DFT (PBE) gives tellurium (Te) (Pm3̄m) ((001)-plane biaxial strain: -3.6%) (remark: doubtful) a density of states at the Fermi level of 0.566 states/eV per atom, a mean Fermi velocity of 14.93 10⁵ m/s and an energy relative to the unstrained cell of 31.50 meV/atom. DFT (PBEsol) predicts that Mg₂SnGeO₆ (R3) (pressure: 8 GPa) has a change in volume of -4.492 %. DFT (PBE) predicts that orthorhombic BTO ((100)-plane biaxial strain: -1.2%) has a lattice constant a of 4.010 Å, a lattice constant b of 5.729 Å, a lattice constant c of 5.780 Å, a density of 5.832 g/cm³, a mean distance to the nearest neighbour of 2.073 Å and a shortest distance from Ti to its first shell of neighbours of 1.855 Å. Experimentally, BaTiO3 (Amm2) has a = 3.981, b = 5.671, c = 5.69 Å (diffraction, on the paper's own axes). Experimentally, unstrained BaTiO3 (P4mm) has a density of 5.9 g/cm³. DFT (PBEsol) gives MgZn5O6 (P3m1) (+2% biaxial strain in the (0001) plane) a volume of 12.1 Å³ per atom. DFT (PBEsol) predicts that GdTiO3 (Pm-3m) has a density of 7.291 g/cm³, a mean distance to the nearest neighbour of 2.092 Å, a lattice constant a of 3.863 Å and a mean distance from the Gd site to its 12 nearest neighbours of 2.732 Å. r2SCAN meta-GGA gives Na3GaF6 (Fm-3m) a density of 3.247 g/cm³, a mean distance to the nearest neighbour of 2.099 Å, a lattice constant a of 8.026 Å and a mean distance from the Ga site to its 6 nearest neighbours of 1.883 Å. r2SCAN meta-GGA predicts that NaAuAs (P6₃/mmc) has a density of 7.199 g/cm³, a mean distance to the nearest neighbour of 2.736 Å, a lattice constant a of 4.274 Å, a lattice constant c of 8.599 Å and a mean distance from the Au site to its 3 nearest neighbours of 2.468 Å. DFT (PBE) predicts that BaCaTi2O6 (Fm-3m) has an energy of formation of -3.07 eV per atom. MACE-MPA-0 (machine-learned potential) predicts that Ga₃PSb₂ (C222₁) has an energy of formation of -0.23 eV per atom. DFT (PBE) gives In₃La (P4/mmm) (same cell size and shape as Li₃La) a shear modulus (Hill average) of 25.18 GPa, a Young's modulus (Hill average) of 65.56 GPa, an elastic constant C11 of 104.4 GPa, an elastic constant C12 of 75.43 GPa, an elastic constant C13 of 29.83 GPa and an elastic constant C33 of 60.58 GPa. DFT (PBEsol) gives Sr₂ScBiO₆ (P4/mmm) a lattice constant a of 4.131 Å, a lattice constant c of 8.225 Å, a density of 6.212 g/cm³ and a mean distance to the nearest neighbour of 2.186 Å. PET-OMAD-S+D3(BJ) (machine-learned potential) gives CuAu-ordered AlGaAs₂ (P4̄m2) (uniaxial strain ∥ [100]: +1%) a volume of 22.3 Å³ per atom.